First-principles data

compound  space group  system  functional  V/N [Å³ per atom]  experiment
trigonal GaAlBN3  P3m1, no. 156  at 3 GPa  DFT (PBE)  9.4  -
Al2O3  Pna21  -  DFT (PBE)  9.3  volume = 8.97 Å³/atom (diffraction)
hexagonal BaAu2  P6/mmm, no. 191  -  PBE+D3(BJ)  27.3  volume = 27.44 Å³/atom (diffraction)
tetragonal InGe  I-4m2, no. 119  -  DFT (PBE)  23.6  -